Computed values

With PBEsol, we obtain for NbRh4Al5 (P4/mmm) an elastic constant C33 of 278.5 GPa, an elastic constant C44 of 124.7 GPa, a Poisson's ratio (Hill average) of 0.276, a longitudinal speed of sound in a polycrystal of 6.579 km/s, a transverse speed of sound in a polycrystal of 3.661 km/s and an elastic Debye temperature of 506.3 K.
Calculations on a sheet of InGeTe3 (R-3) (1 layer) with LDA yield an ionization energy of 5.45 eV.
Calculations on Ti3AlCu12 (Fmm2) with SOGGA yield a calculated band gap of 0.00 eV.
Calculations on a Zn substitutional on Ag (ZnAg) in chalcopyrite AgGaS2 (25% Zn substitution) with HSE06 yield a calculated widest gap near the Fermi level of 1.617 eV and a calculated gap between filled and empty levels of 0.000 eV. Experimentally, undoped AgGaS2 (I-42d) has a band gap of 2.7 eV (77 K, photoluminescence excitation).
With vdW-DF3-opt2, we obtain for the (110) facet of Ti3Ni5 (No. 123) (10.8 Å thick) (remark: doubtful: it includes the strain energy of another functional's geometry) a surface energy of 2.11 J/m2.
With PBEsol, we obtain for a Co substitutional on Fe (CoFe) (site 1 of 2) in YbFe2 (No. 194) (4.17% Co substitution) a lattice constant a of 4.956 Å, a lattice constant c of 8.106 Å, a mean distance from the doped site to its 6 nearest neighbours of 2.489 Å and a change in volume per atom of 0.229 %.
Calculations on Bi substituting for Cd (site 5 of 7) in Cd7Se6Te (R3m) (1 in 21) with BEEF-vdW yield a calculated gap between filled and empty levels of 0.000 eV.
With DSH, we obtain for Y substituting for La in LaGe2NbO8 (I-4) (1 in 4) a calculated widest gap near the Fermi level of 5.194 eV and a calculated gap between filled and empty levels of 5.194 eV.
Calculations on Ag7Cu2 (No. 2) with r²SCAN+SOC yield a density of states within about 0.2 eV of the Fermi level of 0.247 states/eV per atom.
Calculations on an Y substitutional on Zr (YZr) in ZrTiIr (No. 12) (1/12 substitution) with r²SCAN yield a lattice constant a of 8.994 Å, a lattice constant b of 5.394 Å, a lattice constant c of 5.528 Å, a mean distance from the doped site to its 16 nearest neighbours of 3.180 Å and a change in volume per atom of 0.730 %.
Calculations on the neutral Ga self-interstitial (Ga_{i}) in LaFe2Ga9 (No. 191) (calculated in a cell of 24 atoms) with WC yield a density of states within about 0.4 eV of the Fermi level of 0.354 states/eV per atom.
Calculations on Co2AgCu (R3m) with PBEsol yield a density of states within about 0.2 eV of the Fermi level of 0.588 states/eV per atom, a mean Fermi velocity of 4.715 10⁵ m/s, a spin polarisation near the Fermi level of -47.10 %, a shear modulus (Hill average) of 67.72 GPa, a Young's modulus (Hill average) of 179.9 GPa and an elastic constant C11 of 309.5 GPa.
Calculations on Sc3Co2In4 (No. 174) with HSE06 yield a density of states within about 0.4 eV of the Fermi level of 0.291 states/eV per atom, a spin polarisation near the Fermi level of 4.92 % and a largest spin moment on one atom of 1.345 μB.
With PBEsol, we obtain for IrCoGa2 (P4/mmm) a volume of 12.6 Å³/atom.
With HSE06, we obtain for ordered Zr0.5Ti1.5Mn (No. 123) an energy of formation of 0.33 eV/atom.
Calculations on the (111) facet of Ti3Ga (No. 221) (11.5 Å thick) with r²SCAN+SOC yield a work function of 4.28 eV.